AuCoF3 (R-3c, no. 167) was studied in DFT-r2SCAN, where its largest spin moment on one atom equals 2.790 μB.
Within DFT-r2SCAN, TlCoTiF7 (Cmcm) is found to have a largest spin moment on one atom of 2.770 μB.
LiFeRhO4 (Imma) was studied in PBE+U, where its largest spin moment on one atom equals 4.220 μB.
Na4IrO4 (I4/m, no. 87) was studied in DFT-HSE06, where its largest spin moment on one atom equals 1.750 μB.
MnP-type FeAs (Pnma) (-1.2% biaxial strain in the (010) plane) was studied in DFT-r2SCAN, where its largest spin moment on one atom equals 1.843 μB. In the lab, unstrained FeAs (MnP type, Pnma) shows an ordered moment of 0.5 μB (for Fe, double-helical magnetic order).
CrSBr (Pmmn) was studied in rev-vdW-DF2, where its largest spin moment on one atom equals 2.885 μB. Measurements on CrSBr (Pmmn) find an ordered moment of 3.09 μB (for Cr, at 1.8 K, by neutron diffraction, on a powder).
NiZnTi2O6 (R3, no. 146) (uniaxial [1-100] strain of -2%) was studied in WC, where its largest spin moment on one atom equals 1.514 μB.
CdMnSeTe (Cm, no. 8) was studied in DFT-r2SCAN, where its largest spin moment on one atom equals 4.258 μB.
Within DFT-r2SCAN, BiNiTiO5 (P-1, no. 2) is found to have a largest spin moment on one atom of 0.970 μB.
Rb4Mn3CuF12 (Amm2) was studied in PBE+U, where its largest spin moment on one atom equals 4.670 μB.
A sheet of ordered MnCl1.5Br1.5 was studied in DFT-HSE06, where its largest spin moment on one atom equals 4.069 μB.
MnZn3SeTe3 (Amm2) (at 4 GPa) was studied in DFT (LDA), where its largest spin moment on one atom equals 4.066 μB.
Within DFT-PBE, ordered FeS0.5Se0.5 (P2_1/m, no. 11) (uniaxial [100] strain of -1%) is found to have a largest spin moment on one atom of 2.626 μB, an energy relative to the unstrained cell of 0.363 meV/atom and a uniaxial stress, positive in tension of -0.763 GPa.
MnCo4O5 (P3m1, no. 156) was studied in DFT-r2SCAN, where its largest spin moment on one atom equals 4.410 μB.
Cu8VO6 (P6_3cm, no. 185) was studied in DFT-r2SCAN, where its largest spin moment on one atom equals 1.570 μB.
AgCrO2 (R3m, no. 160) was studied in DFT-PBEsol (remark: not the ground state), where its largest spin moment on one atom equals 2.730 μB.